Computed values

orthorhombic Al₃As₂P in #44; GGA-PBEsol; density 3.293 g/cm³; mean distance to the nearest neighbour 2.400 Å; lattice constant a 3.966 Å; lattice constant b 11.89 Å; lattice constant c 5.600 Å; mean distance from the P site to its 4 nearest neighbours 2.380 Å
BeCd3Te4 in I-42m; r²SCAN; density 5.633 g/cm³; mean distance to the nearest neighbour 2.610 Å; lattice constant a 6.336 Å; lattice constant c 12.58 Å; mean distance from the Te site to its first shell of neighbours 2.474 Å
monoclinic BaCaMg₄Sb₂Bi₂ in #8; r²SCAN; density 4.938 g/cm³; mean distance to the nearest neighbour 2.989 Å; lattice constant a 17.94 Å; lattice constant b 4.788 Å; lattice constant c 8.252 Å; β of the conventional cell 117.4 °
WMoRu2 in Pmmm; r²SCAN; density 13.65 g/cm³; mean distance to the nearest neighbour 2.733 Å; lattice constant a 2.776 Å; lattice constant b 3.802 Å; lattice constant c 5.555 Å; mean distance from the Ru site to its 12 nearest neighbours 2.747 Å
hexagonal Ga₂AlAs₃ in #186; r²SCAN; density 4.748 g/cm³; mean distance to the nearest neighbour 2.453 Å; lattice constant a 3.998 Å; lattice constant c 19.77 Å; mean distance from the As site to its 4 nearest neighbours 2.456 Å
rhombohedral LuTl₂InCl₆ in #146; GGA-PBEsol; density 4.722 g/cm³; mean distance to the nearest neighbour 2.739 Å; lattice constant a 7.630 Å; mean distance from the Lu site to its 6 nearest neighbours 2.578 Å
trigonal CaMg₂P₂ in #164; r²SCAN; density 2.324 g/cm³; mean distance to the nearest neighbour 2.651 Å; lattice constant a 4.228 Å; lattice constant c 6.952 Å; mean distance from P to its 7 nearest neighbours 2.767 Å
ZnWO4 in I41/a; r²SCAN; density 7.770 g/cm³; mean distance to the nearest neighbour 1.840 Å; lattice constant a 4.814 Å; mean distance from the Zn site to its 8 nearest neighbours 2.306 Å [experiment: ZnWO4 (P2/c): density = 7.8 g/cm³ (experimental density)]
rhombohedral MoHf₂S₆ in #148; rVV10; density 5.556 g/cm³; mean distance to the nearest neighbour 2.510 Å; lattice constant a 6.191 Å; lattice constant c 17.43 Å; mean distance from the Hf site to its 6 nearest neighbours 2.558 Å
monoclinic K₂ZnSnSeTe₃ in #8; r²SCAN; density 4.252 g/cm³; mean distance to the nearest neighbour 2.821 Å; lattice constant a 8.435 Å; lattice constant b 8.759 Å; lattice constant c 7.931 Å; β of the conventional cell 105.2 °
monoclinic In₂AlSb₃ in #8; r²SCAN; density 5.188 g/cm³; mean distance to the nearest neighbour 2.740 Å; lattice constant a 23.60 Å; lattice constant b 4.547 Å; lattice constant c 7.869 Å; β of the conventional cell 109.4 °
rhombohedral Sn₂GaO in #160; r²SCAN; density 6.401 g/cm³; mean distance to the nearest neighbour 2.583 Å; lattice constant a 3.318 Å; lattice constant c 26.38 Å; mean distance from the Sn site to its 3 nearest neighbours 2.583 Å
NaLiHfF6 in P312; r²SCAN; density 4.855 g/cm³; mean distance to the nearest neighbour 2.040 Å; lattice constant a 5.190 Å; lattice constant c 4.727 Å; mean distance from the Hf site to its 6 nearest neighbours 2.010 Å
monoclinic Sn₄S₃O₃ in #8; r2SCAN+rVV10; density 4.927 g/cm³; mean distance to the nearest neighbour 2.226 Å; lattice constant a 15.22 Å; lattice constant b 3.446 Å; lattice constant c 8.670 Å; β of the conventional cell 113.4 °
cubic ordered K₁.₅Li₀.₅O in #224; HSE06; density 2.227 g/cm³; mean distance to the nearest neighbour 2.664 Å; lattice constant a 6.153 Å; mean distance from Li to its 4 nearest neighbours 2.664 Å; mean distance from K to its 4 nearest neighbours 2.664 Å
orthorhombic WTiSiN in #25; r²SCAN; density 8.945 g/cm³; mean distance to the nearest neighbour 2.264 Å; lattice constant a 2.795 Å; lattice constant b 2.814 Å; lattice constant c 6.463 Å; mean distance from the Ti site to its 2 nearest neighbours 2.136 Å
hexagonal VNbC₂ in #187; r²SCAN; density 5.835 g/cm³; mean distance to the nearest neighbour 2.074 Å; lattice constant a 3.593 Å; lattice constant c 4.274 Å; mean distance from the V site to its 5 nearest neighbours 2.099 Å
hexagonal CoTe in #194; GGA-PBEsol; density 9.272 g/cm³; mean distance to the nearest neighbour 2.576 Å; lattice constant a 3.852 Å; lattice constant c 5.201 Å; mean distance from the Co site to its 6 nearest neighbours 2.576 Å [experiment: density = 8.8 g/cm³ (hexagonal, 298 K), a = 3.89 Å (NiAs type, nominal composition)]
rhombohedral ScKS₂ in #166; r²SCAN; density 2.668 g/cm³; mean distance to the nearest neighbour 2.749 Å; lattice constant a 3.831 Å; lattice constant c 21.77 Å; mean distance from the K site to its 6 nearest neighbours 3.138 Å [experiment: a = 3.811 Å (single crystal, single-crystal X-ray diffraction)]
In3AlSbP3 in Pm; r²SCAN; density 4.611 g/cm³; mean distance to the nearest neighbour 2.514 Å; lattice constant a 6.894 Å; lattice constant b 4.193 Å; lattice constant c 7.303 Å; β of the conventional cell 90.01 °
trigonal CsSrInI₆ in #149; r²SCAN; density 3.789 g/cm³; mean distance to the nearest neighbour 3.090 Å; lattice constant a 8.091 Å; lattice constant c 8.478 Å; mean distance from the I site to its first shell of neighbours 2.951 Å
tetragonal SrBaTi₂N₄ in #99; r²SCAN; density 5.111 g/cm³; mean distance to the nearest neighbour 2.119 Å; lattice constant a 3.938 Å; lattice constant c 7.891 Å; mean distance from the Ba site to its 5 nearest neighbours 2.780 Å
orthorhombic Sr₆Mg₃ZnCu₂ in #65; r²SCAN; density 3.447 g/cm³; mean distance to the nearest neighbour 3.367 Å; lattice constant a 5.487 Å; lattice constant b 16.45 Å; lattice constant c 8.446 Å; mean distance from Zn to its 8 nearest neighbours 3.318 Å
hexagonal Y₂ScAl₆ in #191; r²SCAN; density 3.538 g/cm³; mean distance to the nearest neighbour 2.759 Å; lattice constant a 7.825 Å; lattice constant c 3.404 Å; mean distance from the Al site to its 3 nearest neighbours 2.608 Å